β-silicon nitride (0001) surface, 5.9 Å film by PBEsol (remark: doubtful: it includes the strain energy of another functional's geometry) → surface energy σ 2.77 J/m2; vs observed: Si3N4 (phase not stated): mean surface energy = 1.8 J/m² (clean powder surface)
ordered Al0.5Sc0.25In0.25N in R3m, no. 160, point defect Hg_In, 1 in 4 by WC (remark: doubtful: it includes the strain energy of another functional's geometry) → substitution energy E_sub 3.33 eV
NbIr3, (111)-oriented film, about 9 Å thick, with Co for the outermost Ir by PBE → electronic DOS in a window of about ±0.2 eV centered on the Fermi energy 1.087 states/eV per atom, spin polarisation in the vicinity of the Fermi level -48.00 %
WO3 (tungsten(VI) oxide) in P-42_1m, no. 113 by mBJ → computed width of the largest electronic gap close to E_F 2.121 eV, computed E_LUMO − E_HOMO 2.121 eV; vs observed: WO3 (P21/c): band gap = 2.6 eV (bulk)
BaHCl (barium hydride chloride), (100)-oriented film, about 9 Å thick by PBEsol → computed minimum direct energy gap 3.524 eV
SrPtSb3 in Fmm2, no. 42 by PBE → computed E_g 0.00 eV
NbWSi4 in Cmmm, no. 65, neutral point defect Vac_Si (next to 3 Nb, 5 Si and 2 W), 36-atom cell, from the pure elements by PBEsol → formation enthalpy 3.42 eV
AlB2N3 (0 1 0) surface in Cm, no. 8, 4.0 Å film by PBE → conduction band minimum below the vacuum level 4.18 eV
alpha-tin monoselenide, 2D sheet, 4 layers by HSE06@PBE → valence band maximum below the vacuum level 4.61 eV; vs observed: SnSe (orthorhombic (GeS-type, Pnma)): ionisation energy = 4.92 eV ((100) face, XPS secondary cut-off)
BaFeO3 in Pm-3m by MACE-MPA-0 (machine-learned potential) → volume per atom 13.1 Å³ per atom; vs observed: BaFeO3 (R3m): volume = 13.08 Å³/atom (293 K, diffraction)
3R-MoSSe, 2D sheet, 1 layer by HSE06 (remark: doubtful) → conduction band minimum below the vacuum level 4.16 eV
BiS2 (bismuth disulfide) in C2/m, no. 12, (0 0 1)-oriented surface, 13.2 Å film by PBE+D3(BJ) (remark: doubtful: it includes the strain energy of another functional's geometry) → surface energy σ 0.39 J/m2
IrNi2CuPtAl5 in Cm by MACE-MPA-0 (machine-learned potential) → v_t (polycrystal) 2.816 km s⁻¹, Debye temperature from elastic constants 384.9 K
Zr2CN in P4/mmm, neutral N vacancy, 32-atom cell by PBEsol → electronic DOS in a window of about ±0.4 eV centered on the Fermi energy 0.247 states/eV per atom
Cd3Se2Te in P3m1 by bond-order (force field) → volume per atom 29.5 Å³ per atom
MoRe3S4Te4 in R3m, no. 160, neutral point defect Vac_S (next to 3 Re), 24-atom cell, from the pure elements by SevenNet-0 (machine-learned potential) → formation enthalpy 2.10 eV
WGeSi in I4mm by SCAN → electronic DOS in a window of about ±0.2 eV centered on the Fermi energy 0.098 states/eV per atom
Ag6Pb6Au2BiSb in Amm2 by PET-OMat-S (machine-learned potential) → highest phonon frequency at q = 0 for the cell used in the calculation 130.3 cm^-1
Heusler MnRh2Sn in Fm-3m, (110) surface, 8.8 Å film by PBEsol → electronic DOS in a window of about ±0.2 eV centered on the Fermi energy 0.596 states/eV per atom, spin polarisation in the vicinity of the Fermi level 21.64 %, largest on-site spin moment 3.802 μ_B
1T-VS2 in P-3m1, sheet, 1 layer by LDA (VWN) → electronic DOS in a window of about ±0.2 eV centered on the Fermi energy 0.792 states/eV per atom
HfO2 (hafnia), (100)-oriented film, about 10 Å thick by PBE → conduction band minimum below the vacuum level 2.87 eV
Al2AsBi in P3m1, no. 156, neutral point defect As_i, 36-atom cell by PBE → maximum change in position of a host atom 1.388 Å
cubic potassium hexabromoplatinate (1 1 1) surface, 5.8 Å film by PW91 (remark: doubtful: it includes the strain energy of another functional's geometry) → surface energy σ 0.04 J/m2
ordered Mg0.75Zn0.25O in R-3m, no. 166 by PBEsol → unit cell dimension a 2.992 Å, unit-cell parameter c 29.22 Å
GeSb2STe3 in R3m, neutral Ge-on-Te antisite (next to 6 Sb), 28-atom cell, from the pure elements by MACE-MPA-0 (machine-learned potential) (remark: doubtful: it includes the strain energy of another functional's geometry) → formation enthalpy 1.16 eV
Rb2CrF6 in Fm-3m, no. 225 by LAK (remark: doubtful) → electronic DOS in a window of about ±0.4 eV centered on the Fermi energy 0.424 states/eV per atom, spin polarisation in the vicinity of the Fermi level 100 %
half-Heusler TiNiSi (1 1 0) surface, 5.9 Å film by PBEsol → mean nearest-neighbour (NN) spacing 2.316 Å, distance between the top and bottom atomic planes of the slab 3.900 Å, shortest interatomic distance 2.295 Å
YPtGa (10-10) surface in P-62m, no. 189, 18.9 Å film by r²SCAN → electronic DOS in a window of about ±0.2 eV centered on the Fermi energy 0.626 states/eV per atom
HfTe2 in P-3m1, sheet, 5 layers by PW91 → electronic DOS in a window of about ±0.2 eV centered on the Fermi energy 0.294 states/eV per atom
InAl5As6 in Cm, no. 8, neutral point defect O_i, 36-atom cell by PBEsol → maximum change in position of a host atom 0.563 Å
ordered W0.5Mo0.5Se2 in P-6m2, no. 187, neutral point defect Vac_Mo, under +0.75% of biaxial strain in the (0001) plane, 24-atom cell, from the pure elements by optB88-vdW (remark: doubtful: it includes the strain energy of another functional's geometry) → formation enthalpy 4.64 eV
In5GaSe5S in Cm, no. 8 by PBE+D3(BJ) → unit cell dimension a 16.62 Å, b-axis lattice constant 3.953 Å, unit-cell parameter c 12.25 Å, density 5.318 g/cm³, mean nearest-neighbour (NN) spacing 2.579 Å, angle between the a and c axes of the conventional cell 123.8 degrees